* cubic AlPBr₄Cl₄ (P-43m, no. 215): r²SCAN+D4 V/N 35.2 Å³ per atom
* orthorhombic LuIr (Cmcm, no. 63), spin polarization neglected: r²SCAN+rVV10 V/N 19.1 Å³ per atom [measured: LuIr (Pm-3m): volume = 18.46 Å³/atom (diffraction)]
* hexagonal RbAuC₄ (P6/mmm, no. 191): PBE V/N 18.9 Å³ per atom
* cubic LiMgHg₂ (Fm-3m, no. 225): r²SCAN V/N 19.4 Å³ per atom
* rhombohedral LiZnO (R-3m, no. 166): rev-vdW-DF2 V/N 13.4 Å³ per atom
* orthorhombic TaPtTe₅ (Cmcm, no. 63): r²SCAN+rVV10 V/N 28.2 Å³ per atom
* trigonal Ag₂TiCl₆ (P-31m, no. 162): r²SCAN+rVV10 V/N 22.2 Å³ per atom
* hexagonal Na₂ZnPCl (P6₃/mmc, no. 194): r²SCAN V/N 20.9 Å³ per atom
* BaSrSi4 (I-4m2): r²SCAN V/N 24.3 Å³ per atom
* rhombohedral Ca₂HoBiO₆ (R3, no. 146): r²SCAN V/N 14.2 Å³ per atom
* La3AlCl3 (Pm-3m): r²SCAN+rVV10 V/N 30.6 Å³ per atom
* triclinic Ga₂SiO₅ (P-1, no. 2): r²SCAN V/N 10.0 Å³ per atom
* cubic LuYRh₂ (Fm-3m, no. 225): PBE V/N 19.6 Å³ per atom
* TaO2F (Pmma): r²SCAN+rVV10 V/N 14.9 Å³ per atom
* rhombohedral sodium hexafluorobismuthate (NaBiF₆) (R-3, no. 148): r²SCAN V/N 15.7 Å³ per atom [measured: volume = 16.36 Å³/atom (diffraction)]
* Ti3NiN (I4/mcm): r²SCAN+rVV10 V/N 12.9 Å³ per atom
* rhombohedral magnesium thioaluminate (MgAl₂S₄) (R-3m, no. 166): r²SCAN+rVV10 V/N 20.5 Å³ per atom [measured: MgAl2S4 (Pnma): volume = 19.10 Å³/atom (diffraction)]
* cubic Ba₂TiPoO₆ (Fm-3m, no. 225): r²SCAN+rVV10 V/N 14.6 Å³ per atom
* hexagonal Ca₃Mg₂AgPb₃ (P-6m2, no. 187): r²SCAN V/N 27.7 Å³ per atom
* hexagonal Y₂In (P6₃/mmc, no. 194): r²SCAN V/N 28.4 Å³ per atom [measured: volume = 28.26 Å³/atom (diffraction)]
* orthorhombic KLiO (Cmce, no. 64): r²SCAN+U V/N 14.5 Å³ per atom
* BaAgGa (P-6m2): r²SCAN+rVV10 V/N 28.4 Å³ per atom
* trigonal LaBi₂Te₃I₃ (P31m, no. 157): HSE06+D3 V/N 37.5 Å³ per atom
* tetragonal Tl₂HgSnSe₄ (I-42m, no. 121): r²SCAN V/N 29.0 Å³ per atom